* V3B4 (Immm): PBEsol (remark: not checked against measurements) electron-phonon coupling constant λ 0.258, transport electron-phonon coupling constant λ_tr (along a) 0.258, transport electron-phonon coupling constant λ_tr (along b) 0.269, transport electron-phonon coupling constant λ_tr (along c) 0.276, logarithmic average phonon energy ω_log 43.5 meV
* D023 ZrAl₃, Al3Zr-type structure: r²SCAN + SOC (remark: not checked against measurements) electron-phonon coupling constant λ 0.184, transport electron-phonon coupling constant λ_tr (along a) 0.196, transport electron-phonon coupling constant λ_tr (along c) 0.203, logarithmic average phonon energy ω_log 26.5 meV
* Al₂Zn₂Ca (No. 139): r2SCAN (remark: not checked against measurements) electron-phonon coupling constant λ 0.323, transport electron-phonon coupling constant λ_tr (along a) 0.304, transport electron-phonon coupling constant λ_tr (along c) 0.340, logarithmic average phonon energy ω_log 19.2 meV
* Ta2AlC MAX phase (P63/mmc): r2SCAN (remark: not checked against measurements) electron-phonon coupling constant λ 0.320, transport electron-phonon coupling constant λ_tr (along a) 0.335, transport electron-phonon coupling constant λ_tr (along c) 0.317, logarithmic average phonon energy ω_log 22.0 meV
* Ni₂YSi₂ (No. 139): RPBE (remark: not checked against measurements) electron-phonon coupling constant λ 0.406, transport electron-phonon coupling constant λ_tr (along a) 0.453, transport electron-phonon coupling constant λ_tr (along c) 0.453, logarithmic average phonon energy ω_log 20.5 meV
* AlB2-type MgB2 (P6/mmm): PBEsol (remark: not checked against measurements; the phonons aren't converged) electron-phonon coupling constant λ 0.595, transport electron-phonon coupling constant λ_tr (along a) 0.546, transport electron-phonon coupling constant λ_tr (along c) 0.397, logarithmic average phonon energy ω_log 61.5 meV; vs expt.: electron–phonon coupling constant 0.89 (polycrystal, 87.7% dense, by McMillan's formula, McMillan formula with Tc = 39 K)
* C54 TiGe₂ (No. 70), lattice parameters ordered a < b < c: RPBE (remark: not checked against measurements) electron-phonon coupling constant λ 0.306, transport electron-phonon coupling constant λ_tr (along a) 0.308, transport electron-phonon coupling constant λ_tr (along b) 0.348, transport electron-phonon coupling constant λ_tr (along c) 0.295, logarithmic average phonon energy ω_log 19.0 meV
* Ni₂LuGe₂ (No. 139): r²SCAN + SOC (remark: not checked against measurements) electron-phonon coupling constant λ 0.483, transport electron-phonon coupling constant λ_tr (along a) 0.576, transport electron-phonon coupling constant λ_tr (along c) 0.492, logarithmic average phonon energy ω_log 12.2 meV